Calculated properties

DFT-PBEsol run on BiAsSe2Te, sheet (remark: doubtful) finished: CBM depth below vacuum = 4.85 eV
LDA+U run on Ba2FeTaO6 (P4/mmm, #123), +1.5% [001]/[110] shear strain finished: theoretical band gap E_g = 0.00 eV
PW91 run on bcc Fe (Im-3m) finished: net magnetic moment μ = 2.16 μB per atom [expt.: saturation moment per atom = 2.22 μB (from saturation magnetisation)]
DFT-r2SCAN run on RuNiSi4 (R-3m) finished: atomic volume = 13.9 Å^3/atom
DFT (LDA) run on matlockite PbFCl, -3% equibiaxial strain in (001) finished: electron effective mass = 0.46 m_e
PET-MAD-S 1.6 (machine-learned potential) run on bcc V finished: atomic volume = 13.5 Å^3/atom [expt.: volume = 13.72 Å³/atom (diffraction)]
PET-OMat-S (machine-learned potential) run on ZrMoGeSi3 (Amm2, #38) finished: lowest ω_opt(Γ) (< 0 if imaginary) = 126.9 1/cm
GW (G₀W₀@PBE) run on rhombohedral CsGeBr3, cell parameters taken from CsGeCl3 finished: theoretical band gap E_g = 1.38 eV
DFT-PBEsol run on NbRu2Ag (Fm-3m) finished: mass per unit volume = 11.10 g/cm³, average nearest-neighbor distance = 2.695 angstrom, unit-cell parameter a = 6.225 angstrom, mean bond length between the Ag site and its 8 nearest neighbours = 2.695 angstrom
PBE+D3(BJ) run on In2B4N3P3 (Amm2, #38), under 4 GPa finished: atomic volume = 13.7 Å^3/atom
DFT-PBE run on CLYC (Cs2LiYCl6), under 3 GPa finished: unit-cell parameter a = 10.22 angstrom, mass per unit volume = 3.577 g/cm³, average nearest-neighbor distance = 2.737 angstrom, shortest center-to-vertex distance in the Li coordination polyhedron = 2.506 angstrom, longest Li–X distance (X = first-shell neighbor) = 2.506 angstrom, change in cell volume = -10.77 % [expt.: Cs2LiYCl6 (Fm-3m) at ambient pressure: density = 3.31 g/cm³; Cs2LiYCl6 (elpasolite (cubic K2NaAlF6 type), Fm-3m) at ambient pressure: a = 10.479 Å (powder X-ray diffraction)]
PET-OMAD-S (machine-learned potential) run on SrB6 (Pm-3m, #221) finished: atomic volume = 10.4 Å^3/atom
DFT-r2SCAN run on Pt5PdGe2Si (Amm2), +3% uniaxial strain along [010] finished: longest Pt–X distance (X = first-shell neighbor) = 2.978 angstrom, strain averaged over the two transverse directions = -1.190 %
DFT-PBE run on In2NP (P-4m2) finished: elastic modulus C44 = 46.15 GPa, ν_VRH = 0.312, Vickers hardness (empirical model) = 5.351 GPa, longitudinal wave velocity of the polycrystalline aggregate = 4.855 km/s, polycrystalline transverse sound velocity = 2.539 km/s, Debye temperature from elastic constants = 307.8 K
GLLB-SC run on MoWS4 (P-6m2), -0.8% biaxial strain in the (0001) plane finished: electron effective mass = 0.58 m_e
Stillinger-Weber (force field) run on Zn2SSe (Cm, #8) finished: atomic volume = 21.4 Å^3/atom